DFT results

Q: What does PBE+D3(BJ) give for LiGaSSe (space group P3m1) (+2% biaxial strain in the (0001) plane, other dimensions held)?
A: The density of states within about 0.2 eV of the Fermi level is 0.177 states/eV per atom, the energy relative to the unstrained cell is 3.225 meV/atom and the mean in-plane stress, positive in tension is 1.398 GPa.

When unstrained SiO2 (P42/mnm) is measured, the optical gap is 8.75 eV (single crystal, 290 K, optical absorption threshold).
Task: estimate the PBEsol result for alpha-quartz SiO2 (space group P3221) (+2% uniaxial strain along [0001]).
Answer: calculated smallest direct gap 5.968 eV

Q: What does PBE give for CuO (space group P42/mmc) (at 4 GPa)?
A: The density of states within about 0.2 eV of the Fermi level is 0.567 states/eV per atom and the mean Fermi velocity is 2.910 10⁵ m/s.

Task: estimate the PBEsol result for IrCo$_{2}$Ni (space group P3m1, #156).
Answer: lattice constant a 2.583 Å, lattice constant c 8.068 Å, density 13.14 g/cm³ and mean distance to the nearest neighbour 2.462 Å

Task: estimate the PBEsol result for PbSiGe$_{6}$ (space group Amm2, #38) (+0.8% [010] uniaxial strain).
Answer: volume 25.3 Å³ per atom

Q: What does PBEsol give for SbNO (space group P2$_{1}$/c, #14)?
A: The volume is 11.9 Å³ per atom.

Task: estimate the LDA result for Mn$_{2}$SnTiO$_{6}$ (space group R3, #146).
Answer: density 5.818 g/cm³, mean distance to the nearest neighbour 1.975 Å, lattice constant a 5.163 Å, lattice constant c 13.81 Å and mean distance from the Sn site to its 6 nearest neighbours 2.073 Å

Task: estimate the r2SCAN result for ordered BaZr$_{0.5}$Ti$_{0.5}$O$_{3}$ (space group P4/mmm, #123) (biaxially strained by -2% in the (110) plane).
Answer: energy relative to the unstrained cell 13.57 meV/atom and mean in-plane stress, positive in tension -7.875 GPa